- C₂N₂S (space group Cmce, #64): r2SCAN+D3(BJ) strong optical absorption onset E_onset at 10 μm⁻¹ 5.247 eV, optical reflectance for 589 nm light 8.244 %, 589 nm refractive index 1.806, k at 589 nm 0.000, 193 nm refractive index 2.255, k at 193 nm 0.709
- C₁₂Mg, 2D sheet: PET-OMat-S (machine-learned potential) formation energy from the elements 0.00 eV/atom
- magnesium orthostannate (space group I4̄2d, #122): DFT (LDA) (remark: doubtful: it includes the strain energy of another functional's geometry) formation energy from the elements -2.42 eV/atom
- MoAu4 (space group C2/m), +1% biaxial strain in the (010) plane: PBEsol+DMFT largest long-lived d-shell local moment in the paramagnetic state 1.604 μ_B, largest instantaneous d-shell moment m_inst 2.402 μ_B
- AgHfSi₂ (space group P4/nmm, #129): HSE03+SOC calculated energy gap 0.00 eV
- Co2IrAl4 (space group R-3m), on the lattice of Co2NiAl4: DFT-r2SCAN near-Fermi-level density of states (DOS, window half-width ≈ 0.2 eV) 0.543 states/eV per atom, shear modulus (VRH average) 112.4 GPa, Young's modulus (Voigt–Reuss–Hill average) 285.9 GPa, stiffness matrix element C11 386.8 GPa, stiffness matrix element C12 141.1 GPa, stiffness matrix element C13 118.5 GPa
- Ca5Bi2OSe (space group P4/mmm): DFT-HSE06 calculated minimum vertical band gap 1.581 eV
- Pb2SnO4 (space group I4/mmm), at 3 GPa: DFT-PBEsol reciprocal of the direction-averaged inverse hole effective mass 0.642 m₀, median energy of optical excitations 5.376 eV
- CuSb₂Se₆ (space group C2/m, #12): r2SCAN+rVV10 average distance from the Sb site to its 7 nearest neighbors 2.986 Å
- Nb₂S₃Te, 2D sheet, uniaxial ε = +0.8% along the shortest lattice translation: DFT-PBEsol (remark: doubtful) E_vac − EF 5.75 eV
- Co₃MoW₂ (space group Pmm2, #25), (010)-plane biaxial strain: -2.4%: DFT-HSE06 calculated energy gap 0.00 eV
- InBi3STe5 (space group Cm): r2SCAN+rVV10 calculated minimum vertical band gap 1.225 eV
- AsGe₂Mg₂P₃ (space group Pm, #6), P1 ordering, 58% unlike pairs: DFT-r2SCAN formation energy from the elements -0.31 eV/atom
- As₃Ga₄In₃P₄ (space group R3m, #160), (0001)-plane biaxial strain: -1.5%: DFT-PBEsol E_strain 5.189 meV atom⁻¹, mean biaxial stress (tension positive) -2.326 GPa
- Al₅Co₄Ir (space group P4/mmm, #123): r2SCAN+rVV10 formation energy from the elements -0.63 eV/atom
- Ag3InP2O8 (space group C2/m): DFT-r2SCAN calculated energy gap 1.78 eV
- AlCoRu (space group I4mm, #107): DFT-PBEsol MAE per unit volume (positive for easy-axis anisotropy) 2.747 MJ/m³, orbital moment m_orb of the most strongly magnetic element 0.032 μ_B, Voigt-Reuss-Hill Poisson ratio ν_VRH 0.289, longitudinal wave speed cL in a polycrystal 6.511 km s⁻¹, isotropic aggregate VS 3.549 km s⁻¹, Debye temperature ΘD from the average sound velocity 509.8 K
- ZnTe (space group R3m): TM effective mass of electrons 0.11 m₀; vs experiment: ZnTe (cubic, F-43m): electron mass = 0.122 m_e
- C₁₃H₁₆Ru (space group P2₁2₁2₁, #19): HSE06+D3 a 7.761 Å, b-axis lattice constant 10.95 Å, c lattice constant 12.17 Å, mass density 1.756 g/cm3, avg. NN distance rNN 1.132 Å, shortest C–neighbor distance in the first coordination shell 1.080 Å; vs experiment: a = 7.83, b = 11.043, c = 12.354 Å (single crystal, 150 K, single-crystal X-ray diffraction, on the paper's own axes)
- SiSn (space group I4̄, #82), (001)-plane biaxial strain: -1.6%: DFT-PBEsol calculated energy gap 0.29 eV
- OSZn₂ (space group Pmmn, #59): CHGNet 0.3.0 (machine-learned potential) lowest optical-branch frequency at the BZ center (negative for an imaginary mode) -140.0 1/cm
- Al₂S₄Te (space group C2/m, #12): BEEF-vdW atomic volume 26.0 Å3/atom
- FeCo2Zn3 (space group Cmmm): PET-OMat-S (machine-learned potential) compression modulus 133 GPa
- CP₂Sc₄ (space group I4/mmm, #139): DFT-r2SCAN atomic volume 17.8 Å3/atom
- LaNiRhSbSn (space group P4/nmm, #129), (100)-plane biaxial strain: -3%, cell clamped out of plane: DFT-r2SCAN calculated energy gap 0.00 eV
- Cu₂O₂Sr (space group I4₁/amd, #141), (100)-plane biaxial strain: +3%: DFT-PBEsol calculated energy gap 1.66 eV; vs experiment: unstrained Cu2O2Sr (I41/amd): band gap = 3.3 eV
- C12H6N2O2S (space group P21/c), at 2 GPa: HSE06+D3 calculated minimum vertical band gap 3.175 eV, reciprocal of the direction-averaged inverse hole effective mass 2.083 m₀
- C₁₇Fe₅O₁₆Pt (space group P1̄, #2): HSE06+D3 mass density 2.675 g/cm3, avg. NN distance rNN 1.263 Å, a 9.049 Å, b-axis lattice constant 9.386 Å, c lattice constant 15.21 Å, average distance from the Pt site to its 3 nearest neighbors 2.003 Å
- Pb2FeMoO6 (space group I4/m): MACE-MPA-0 (machine-learned potential) atomic volume 13.2 Å3/atom
- Ge₂SSe (space group Pmn2₁, #31), (010)-plane biaxial strain: -0.8%: DFT (LDA) (remark: doubtful: it relaxed to a cell whose proportions differ from the given one's by over 8%) reciprocal of the direction-averaged inverse hole effective mass 0.209 m₀, E_strain 1.266 meV atom⁻¹, mean biaxial stress (tension positive) -1.039 GPa
- Ag₂AlCa₃ (space group P4/mmm, #123): DFT-PBEsol atomic volume 24.4 Å3/atom
- EuInZn (space group Imm2, #44): DFT-PBEsol maximum first-shell bond length around indium 3.395 Å